According to DFT (PBEsol), InAlGaB$_{5}$N$_{8}$ (Pm, no. 6) (-0.75% biaxial strain in the (001) plane) has a volume of 8 Å³/atom.

At the DFT (PBE) level, a two-dimensional structure of Sb$_{2}$Se$_{3}$ shows an ionization potential of 5.5 eV.

At the DFT (PBE) level, CaSbI (Fmmm, no. 69) shows a calculated band gap of 0.0 eV.

At the GW (G0W0@PBE) level, TiSiO4 (F-43m) (at 2 GPa) shows a calculated smallest direct gap of 7.197 eV.

According to DFT (PBE), Ca$_{2}$SrF$_{6}$ (I4/mmm, no. 139) has an electron effective mass of 0.56 m_e.

At the DFT (PBE) level, Al$_{2}$YLaO$_{6}$ (R32, no. 155) shows a formation energy of -3.3 eV/atom.

According to DFT (PBE), Sn$_{2}$Si$_{3}$C$_{2}$Ge$_{3}$ (R3m, no. 160) (-2.4% biaxial strain in the (0001) plane) has a density of states within about 0.2 eV of the Fermi level of 0.200 states/eV per atom, an energy relative to the unstrained cell of 12.47 meV/atom and a mean in-plane stress, positive in tension of -3.741 GPa.

At the DFT (PBEsol) level, V6CN5 (P2/m) (-1% biaxial strain in the (001) plane) shows a volume of 8 Å³/atom.

According to DFT (PBE), HfSi$_{5}$N$_{8}$ (Pm, no. 6) (on the lattice of GeSi5N8) has a hole mass (harmonic mean over directions) of 1.170 m_e.

According to DFT (PBE), rh-In$_{2}$O$_{3}$ (-1.5% uniaxial strain along [0001]) has a hole mass (harmonic mean over directions) of 2.766 m_e.

According to rev-vdW-DF2, Re$_{2}$SSe$_{3}$ (Cm, no. 8) has a density of states within about 0.2 eV of the Fermi level of 0.403 states/eV per atom.

According to PET-OMat-S+D3(BJ) (machine-learned potential), W3MoSe6Te2 (Pmm2) (+2% uniaxial strain along [001]) has an energy relative to the unstrained cell of 3.890 meV/atom and a uniaxial stress, positive in tension of 2.896 GPa.

At the DFT (PBE) level, cubic TiCaO$_{3}$ (started as Pm-3m) shows a volume of 12 Å³/atom. In experiments on TiCaO3 (Pnma), the volume is 11.18 Å³/atom (298 K, diffraction).

At the DFT (PBE) level, W (Im-3m) shows a volume of 16 Å³/atom. As measured, W (Im-3m) has a volume of 15.85 Å³/atom (diffraction).

According to PW91, a two-dimensional structure of ReVSe$_{2}$S$_{2}$ (+0.5% uniaxial strain in its plane, at right angles to a shortest lattice vector) (remark: doubtful) has an ionization potential of 5.3 eV.

According to DFT (r2SCAN), MoTi$_{3}$N$_{2}$ (Imm2, no. 44) (+1.5% uniaxial strain along [001]) has a longest distance from N to its first shell of neighbours of 2.091 Å and a mean transverse strain of -0.325 %.

According to DFT (PBE), cubic BaFeO3 (Pm-3m) (spins alternating (110) planes) has a density of 6.365 g/cm³ and a mean distance to the nearest neighbour of 2.152 Å. Experimentally, BaFeO3 (perovskite type) has a density of 6.303 g/cm³ (X-ray cell volume).

According to DFT (LDA), Sr2NbPbO6 (P4/mmm) has a volume of 14 Å³/atom.

At the DFT (r2SCAN) level, TaNbC2 (P-6m2) shows a formation energy of -0.6 eV/atom.

According to optB88-vdW, ZrWS$_{3}$Te (P-6m2, no. 187) (remark: doubtful) has a density of states within about 0.4 eV of the Fermi level of 0.326 states/eV per atom.

According to DFT (PBE), MoSnS$_{4}$ (Imma, no. 74) has a density of states within about 0.4 eV of the Fermi level of 0.495 states/eV per atom.

At the DFT (PBEsol) level, AgMn (Pm-3m, no. 221) (remark: not the ground state; without LO-TO splitting) shows a highest zone-center phonon of 193 cm-1.

At the PBE+U level, FeNaP$_{2}$O$_{7}$ (P2$_{1}$, no. 4) shows a volume of 13 Å³/atom. In the lab, FeNaP2O7 (P21/c) shows a volume of 11.52 Å³/atom (300 K, diffraction).

At the DFT (PBEsol) level, Cu3Zn2O5 (R-3m) shows a density of states within about 0.2 eV of the Fermi level of 0.586 states/eV per atom, a spin polarisation near the Fermi level of -45.07 % and a largest spin moment on one atom of 0.517 μB.

At the SevenNet-0 (machine-learned potential) level, KB$_{2}$C$_{6}$ (Amm2, no. 38) (+0.5% uniaxial strain along [010]) shows an energy relative to the unstrained cell of 0.336 meV/atom and a uniaxial stress, positive in tension of 1.538 GPa.

At the rSCAN level, NiAs-type AlAs (P6$_{3}$/mmc, no. 194) shows a calculated band gap of 0.0 eV. As measured, AlAs (F-43m) has a band gap of 2.2 eV (298 K).

At the DFT (PBE) level, In$_{4}$N$_{3}$As (Amm2, no. 38) (-2% biaxial strain in the (010) plane) shows a lattice constant a of 3.635 Å, a lattice constant b of 7.757 Å, a lattice constant c of 10.58 Å, a density of 6.413 g/cm³, a mean distance to the nearest neighbour of 2.246 Å and a shortest distance from As to its first shell of neighbours of 2.525 Å.

At the DFT (PBEsol) level, a two-dimensional structure of HfS$_{3}$ (+2.4% biaxial strain in its plane) shows an electron affinity of 4.9 eV.

At the PBE+D3(BJ) level, W$_{2}$S$_{3}$Se (Cm, no. 8) (-1.5% uniaxial strain along [010], other dimensions held) shows a mean distance to the nearest neighbour of 2.421 Å, a shortest distance from Se to its first shell of neighbours of 2.523 Å and a longest distance from Se to its first shell of neighbours of 2.539 Å.

At the DFT (PBEsol) level, Be$_{7}$HgTe$_{8}$ (Pm, no. 6) shows an electron effective mass of 0.26 m_e.

According to hybrid DFT (HSE06), ZrHf$_{2}$Se$_{6}$ (P-31m, no. 162) (at 1.5 GPa) has a calculated smallest direct gap of 1.828 eV.

According to PET-OMat-S (machine-learned potential), Co$_{2}$NCl (P-4m2, no. 115) has a bulk modulus of 89 GPa.